DFT (PBEsol) run on AgAuCuSbSe4 (space group I-4) finished: volume = 25.0 Å³/atom
N12 run on Mo₂NbSi₆ (space group C222, orthorhombic) finished: density of states within about 0.2 eV of the Fermi level = 0.295 states/eV per atom
DFT (PBEsol) run on Ba₂BN₂Br (space group R3̄m, rhombohedral), at the lattice parameters of Ba₂BN₂Cl finished: static dielectric constant = 8.3
DFT (r2SCAN) run on InAl3O6 (space group R-3) finished: lattice constant a = 5.048 Å, lattice constant c = 13.66 Å, density = 4.821 g/cm³, mean distance to the nearest neighbour = 1.888 Å
TM run on TaTi₃C (space group Pm3̄m, cubic) finished: formation energy = -0.28 eV/atom
DFT (LDA) run on rock-salt ZrN (space group Fm3̄m, cubic) finished: density of states within about 0.2 eV of the Fermi level = 0.319 states/eV per atom, mean Fermi velocity = 10.52 10⁵ m/s, Drude plasma energy (mean over directions) = 8.969 eV, resistivity times mean free path, ρλ (mean over directions) = 6.582 10⁻¹⁶ Ω m²; vs measured: ZrN (Fm-3m): plasma energy 8.08 eV (film, Drude-Lorentz fit to a published dielectric function)
HISS run on InKCs₂Br₄ (space group P2/m, monoclinic), 1.5 GPa finished: computed band gap = 3.79 eV
DFT (r2SCAN) run on ScYAs₂O₈ (space group I4̄m2, tetragonal) finished: computed band gap = 4.65 eV
PBEsol+SOC run on Al₃FeMn₂ (space group P4/mmm, tetragonal) finished: net magnetic moment = 0.69 μB/atom
DFT (PBEsol) run on Mg₂CaSe₃ (space group Immm, orthorhombic) finished: lowest optical phonon at the zone centre (negative if imaginary) = 88.61 cm⁻¹, mean electronic relative permittivity = 6.452, mean lattice thermal conductivity at 300 K = 4.047 W/(m K), mean lattice thermal conductivity at 300 K with a single isotope of each element = 4.116 W/(m K), long-wavelength refractive index (mean over directions) = 2.540
N12 run on Hf2SSeTe2 (space group Imm2) finished: formation energy = -0.87 eV/atom
r2SCAN+rVV10 run on Zn₂Cu₄Y (space group I4/mmm, tetragonal) finished: formation energy = -0.24 eV/atom
HISS run on Mo₄W₃Ta (space group Pmmm, orthorhombic), +1.5% equibiaxial strain in (100) finished: density of states within about 0.2 eV of the Fermi level = 0.343 states/eV per atom, mean in-plane stress, positive in tension = 9.126 GPa
evGW@r2SCAN run on CuBC₄N₄ (space group P4̄3m, cubic), -2.4% equibiaxial strain in (001) finished: computed smallest direct gap = 6.433 eV
r2SCAN+SOC run on Al₄As₃Sb (space group P4̄m2, tetragonal) finished: hole mass (harmonic mean over directions) = 0.247 m_e
DFT (PBEsol) run on Mg₂CaP₂ (space group P3̄m1, trigonal), [0001] axis strained uniaxially by -1.2% finished: lowest optical phonon at the zone centre (negative if imaginary) = 166.4 cm⁻¹, mean lattice thermal conductivity at 300 K = 8.053 W/(m K), lattice thermal conductivity across the c axis at 300 K = 8.077 W/(m K), lattice thermal conductivity along the c axis at 300 K = 8.003 W/(m K), mean lattice thermal conductivity at 300 K with a single isotope of each element = 8.257 W/(m K)
DFT (PBEsol) run on PbK₂I₄ (space group C2/m, monoclinic) finished: hole mass (harmonic mean over directions) = 0.907 m_e, shear modulus (Hill average) = 6.32 GPa, Young's modulus (Hill average) = 16.06 GPa, Poisson's ratio (Hill average) = 0.270, longitudinal speed of sound in a polycrystal = 2.127 km/s
DFT (PBEsol) run on Ga₄Re₃MnSi₄ (space group I4mm, tetragonal), [110] axis strained uniaxially by -1.5% finished: energy relative to the unstrained cell = 2.799 meV/atom, uniaxial stress, positive in tension = -4.722 GPa
DFT (r2SCAN) run on ZnAu₂AlBa (space group I4̄m2, tetragonal), at the lattice parameters of BaMgAu₂Zn finished: density of states within about 0.2 eV of the Fermi level = 0.466 states/eV per atom, Drude plasma energy (mean over directions) = 5.129 eV, Drude plasma energy (in the basal plane) = 5.815 eV, Drude plasma energy (along c) = 3.358 eV, resistivity times mean free path, ρλ (mean over directions) = 15.08 10⁻¹⁶ Ω m², resistivity times mean free path, ρλ (in the basal plane) = 12.02 10⁻¹⁶ Ω m²
WC run on Ba2CaSrTaNbO9 (space group P3m1) finished: computed band gap = 3.17 eV
DFT (PBEsol) run on beta-HgS (space group F-43m) finished: highest zone-centre vibration of the computed cell = 170.0 cm⁻¹
ADP (force field) run on hcp Ni (space group P63/mmc), +1.5% shear strain between [1-100] and [11-20] (remark: without LO-TO splitting) finished: highest zone-center phonon frequency = 325 cm-1
r2SCAN+D3(BJ) run on MoHfS₃Te (space group P3m1, trigonal), 4 GPa (remark: without LO-TO splitting) finished: highest zone-center phonon frequency = 449 cm-1
DFT (r2SCAN) run on Au₃Si (space group Cmmm, orthorhombic) finished: density = 14.87 g/cm³, mean distance to the nearest neighbour = 2.752 Å, lattice constant a = 5.504 Å, lattice constant b = 7.652 Å, lattice constant c = 3.282 Å, mean distance from the Au site to its 12 nearest neighbours = 2.920 Å
PBEsol on HSE06 bands + SOC run on Ge₅C₃ (space group I4̄2m, tetragonal) (remark: doubtful) finished: electron mobility at 300 K (mean over directions) = 3073 cm²/(V s), electron mobility at 300 K (in the basal plane) = 3271 cm²/(V s)
optB88-vdW run on CuSr₂O₃ (space group Immm, orthorhombic), -2% equibiaxial strain in (010) finished: computed band gap = 0.00 eV; vs measured: unstrained CuSr2O3 (single-chain cuprate, Immm): band gap 1.5 eV
DFT (PBEsol) run on Ru₂CaS₅O (space group Cm, monoclinic) (remark: doubtful: the cell and its end members may not have kept one structure) finished: energy of mixing from CaRu2O6 and CaRu2S6 in the P-31m structure = 35.65 meV/atom
DFT (r2SCAN) run on GaAlIn₂SbAs₃ (space group Cm, monoclinic) (remark: doubtful: the gap is so narrow that the bands may be inverted) finished: hole mass (harmonic mean over directions) = 0.063 m_e
r2SCAN+D3(BJ) run on HfLi₂Ca₂Se₅ (space group C2/m, monoclinic) finished: formation energy = -1.81 eV/atom
rVV10 run on S (space group Cmcm, orthorhombic) (remark: doubtful: it relaxed to a cell whose proportions differ from the given one's by over 8%) finished: volume = 24.1 Å³/atom; vs measured: S (Fddd): volume 25.76 Å³/atom (298 K, diffraction)
OFR2 run on ZnCdTe₂ (space group Pmc2₁, orthorhombic), under +1.5% shear between [100] and [001] finished: energy relative to the unstrained cell = 0.307 meV/atom, shear stress = 0.214 GPa
DFT (PBEsol) run on half-Heusler IrNbGe (remark: doubtful) finished: mean electronic relative permittivity = 21.58, long-wavelength refractive index (mean over directions) = 4.646